Simulation summary

r2SCAN+SOC run on LuHg (space group Pm-3m), on the lattice of LuAu finished: D(E) averaged from about 0.2 eV below to about 0.2 eV above E_F = 0.540 states/eV per atom, average Fermi velocity = 6.008 10⁵ m/s
revPBE run on In₃La (space group Pm3̄m), +1.5% uniaxial strain along [110] finished: D(E) averaged from about 0.2 eV below to about 0.2 eV above E_F = 0.529 states/eV per atom
PBEsol run on WNbC₂ (space group P6̄m2) finished: D(E) averaged from about 0.2 eV below to about 0.2 eV above E_F = 0.431 states/eV per atom
r2SCAN run on HfTi3N2 (space group Amm2) finished: D(E) averaged from about 0.2 eV below to about 0.2 eV above E_F = 0.437 states/eV per atom, Voigt–Reuss–Hill shear modulus = 115.0 GPa, VRH Young's modulus = 291.8 GPa, direction-averaged Drude plasma frequency = 3.769 eV, orientationally averaged ρλ figure of merit = 14.05 10⁻¹⁶ Ω m², ν (Hill average) = 0.269
r2SCAN run on Ag (silver), +1.5% shear strain between [110] and [001] (remark: doubtful) finished: D(E) averaged from about 0.2 eV below to about 0.2 eV above E_F = 0.257 states/eV per atom, ΔE vs. the undeformed cell = 0.150 meV/atom
PBEsol run on Al (space group Fm-3m), at 9 GPa finished: D(E) averaged from about 0.2 eV below to about 0.2 eV above E_F = 0.364 states/eV per atom, average Fermi velocity = 14.62 10⁵ m/s, direction-averaged Drude plasma frequency = 12.34 eV, orientationally averaged ρλ figure of merit = 5.129 10⁻¹⁶ Ω m² [experiment: Al (Fm-3m) at ambient pressure: plasma energy 15.1 eV (Drude plasma energy), product of resistivity and mean free path 7.6 10⁻¹⁶ Ω m² (single crystal, by Fuchs' model, residual resistivity against thickness)]
PBE run on TaN (space group P63/mmc) finished: D(E) averaged from about 0.2 eV below to about 0.2 eV above E_F = 0.169 states/eV per atom, average Fermi velocity = 4.078 10⁵ m/s
r2SCAN run on AlB2-type scandium diboride, +1.6% biaxial strain in the (10-10) plane, other dimensions held finished: D(E) averaged from about 0.2 eV below to about 0.2 eV above E_F = 0.290 states/eV per atom, average Fermi velocity = 6.206 10⁵ m/s, direction-averaged Drude plasma frequency = 5.477 eV, orientationally averaged ρλ figure of merit = 10.78 10⁻¹⁶ Ω m², ΔE vs. the undeformed cell = 8.054 meV/atom, direction-averaged in-plane stress σ_ip (positive for tension) = 7.746 GPa
r2SCAN+rVV10 run on WTiGe (space group R3m) finished: D(E) averaged from about 0.2 eV below to about 0.2 eV above E_F = 0.847 states/eV per atom, average Fermi velocity = 3.279 10⁵ m/s
PBE run on TaGeSi (space group P4/nmm) finished: D(E) averaged from about 0.2 eV below to about 0.2 eV above E_F = 0.271 states/eV per atom
PBEsol run on Nb₂TaZrN₄ (space group P4mm) finished: D(E) averaged from about 0.2 eV below to about 0.2 eV above E_F = 0.409 states/eV per atom, Voigt–Reuss–Hill shear modulus = 133.7 GPa, VRH Young's modulus = 351.7 GPa, elastic stiffness coefficient c11 = 500.9 GPa, elastic stiffness coefficient c12 = 285.7 GPa, elastic stiffness coefficient c13 = 190.2 GPa
PBE run on CaF2-type nickel disilicide, +4.5% shear strain between [001] and [110] finished: D(E) averaged from about 0.2 eV below to about 0.2 eV above E_F = 0.309 states/eV per atom, average Fermi velocity = 6.523 10⁵ m/s, direction-averaged Drude plasma frequency = 5.708 eV, orientationally averaged ρλ figure of merit = 12.06 10⁻¹⁶ Ω m², ΔE vs. the undeformed cell = 5.592 meV/atom, σ_shear = 3.206 GPa [experiment: unstrained NiSi2 (Fm-3m): plasma energy 4.6 eV (Drude fit to optical constants)]
r2SCAN run on AlCu (space group P63/mmc), on the lattice of SnCu finished: D(E) averaged from about 0.2 eV below to about 0.2 eV above E_F = 0.482 states/eV per atom, average Fermi velocity = 9.579 10⁵ m/s
PBEsol run on Al₃Ag (space group Pm3̄m) finished: D(E) averaged from about 0.2 eV below to about 0.2 eV above E_F = 0.341 states/eV per atom, Voigt–Reuss–Hill shear modulus = 23.55 GPa, VRH Young's modulus = 65.05 GPa, elastic stiffness coefficient c11 = 152.9 GPa, elastic stiffness coefficient c12 = 60.32 GPa, elastic stiffness coefficient c44 = 14.44 GPa
rev-vdW-DF2 run on MgRh (space group Pm3̄m), on the lattice of RhAl (remark: doubtful) finished: D(E) averaged from about 0.2 eV below to about 0.2 eV above E_F = 0.512 states/eV per atom, average Fermi velocity = 6.937 10⁵ m/s
PBEsol run on alpha-tin (space group Fd3̄m), at 6 GPa finished: D(E) averaged from about 0.2 eV below to about 0.2 eV above E_F = 0.028 states/eV per atom, Voigt–Reuss–Hill shear modulus = 22.69 GPa, VRH Young's modulus = 61.37 GPa, elastic stiffness coefficient c11 = 89.43 GPa, elastic stiffness coefficient c12 = 59.06 GPa, elastic stiffness coefficient c44 = 29.71 GPa [experiment: Sn (Fd-3m) at ambient pressure: C12 29.3 GPa (inelastic neutron scattering); Sn (body-centred tetragonal, I41/amd) at ambient pressure: Young's modulus 55 GPa; Sn (cubic, Fd-3m) at ambient pressure: C11 69 GPa (single crystal); Sn (gray tin, Fd-3m) at ambient pressure: C44 36.2 GPa; Sn (β, I41/amd) at ambient pressure: shear modulus 18.4 GPa (293 K)]
PBE run on β-tin silicon finished: D(E) averaged from about 0.2 eV below to about 0.2 eV above E_F = 0.352 states/eV per atom, average Fermi velocity = 12.69 10⁵ m/s
LDA (VWN) run on D022 Pd₃Nb (space group I4/mmm) finished: D(E) averaged from about 0.2 eV below to about 0.2 eV above E_F = 0.469 states/eV per atom, average Fermi velocity = 4.582 10⁵ m/s
PBEsol run on B2 OsZr finished: D(E) averaged from about 0.2 eV below to about 0.2 eV above E_F = 0.204 states/eV per atom, average Fermi velocity = 9.410 10⁵ m/s, direction-averaged Drude plasma frequency = 5.204 eV, orientationally averaged ρλ figure of merit = 16.72 10⁻¹⁶ Ω m²
PBE run on Ag₂Na (space group Fd3̄m) finished: D(E) averaged from about 0.2 eV below to about 0.2 eV above E_F = 0.270 states/eV per atom
PBE run on Nb2CS MAX phase (space group P63/mmc) finished: D(E) averaged from about 0.2 eV below to about 0.2 eV above E_F = 0.415 states/eV per atom
r2SCAN+rVV10 run on B₂AlP₂As (space group P3m1) finished: D(E) averaged from about 0.2 eV below to about 0.2 eV above E_F = 0.207 states/eV per atom
r2SCAN run on HfMoSi (space group P3m1) finished: D(E) averaged from about 0.2 eV below to about 0.2 eV above E_F = 0.511 states/eV per atom, average Fermi velocity = 4.047 10⁵ m/s, Voigt–Reuss–Hill shear modulus = 42.40 GPa, VRH Young's modulus = 116.3 GPa, elastic stiffness coefficient c11 = 206.9 GPa, elastic stiffness coefficient c12 = 99.50 GPa
PBEsol run on GaTa₂C MAX phase (space group P6₃/mmc) finished: D(E) averaged from about 0.2 eV below to about 0.2 eV above E_F = 0.379 states/eV per atom
WC run on ZnLa (space group Pm3̄m) finished: D(E) averaged from about 0.2 eV below to about 0.2 eV above E_F = 0.957 states/eV per atom, average Fermi velocity = 4.637 10⁵ m/s
PBEsol run on Cu (space group Fm-3m) finished: D(E) averaged from about 0.2 eV below to about 0.2 eV above E_F = 0.298 states/eV per atom, average Fermi velocity = 10.86 10⁵ m/s, direction-averaged Drude plasma frequency = 9.060 eV, orientationally averaged ρλ figure of merit = 6.538 10⁻¹⁶ Ω m² [experiment: plasma energy 8.4 eV (300 K, infrared Drude fit)]
LDA run on NiZr₂ (space group I4/mcm) finished: D(E) averaged from about 0.2 eV below to about 0.2 eV above E_F = 0.983 states/eV per atom
LDA run on Ir (iridium) finished: D(E) averaged from about 0.2 eV below to about 0.2 eV above E_F = 0.890 states/eV per atom, average Fermi velocity = 8.077 10⁵ m/s
LDA run on Hf₄CN₂ (space group I4/mmm) finished: D(E) averaged from about 0.2 eV below to about 0.2 eV above E_F = 0.459 states/eV per atom
MS2 run on hcp Pb (space group P63/mmc) finished: D(E) averaged from about 0.2 eV below to about 0.2 eV above E_F = 0.561 states/eV per atom, average Fermi velocity = 10.36 10⁵ m/s
PBEsol run on CdTi₂ (space group I4/mmm), +1.6% biaxial strain in the (001) plane finished: D(E) averaged from about 0.2 eV below to about 0.2 eV above E_F = 0.693 states/eV per atom, average Fermi velocity = 2.644 10⁵ m/s, direction-averaged Drude plasma frequency = 3.185 eV, Drude plasma frequency for light polarized in the basal plane = 3.171 eV, ħω_p,c = 3.214 eV, orientationally averaged ρλ figure of merit = 16.57 10⁻¹⁶ Ω m²
WC run on MoNbN (space group P3m1) finished: D(E) averaged from about 0.2 eV below to about 0.2 eV above E_F = 0.619 states/eV per atom, average Fermi velocity = 5.467 10⁵ m/s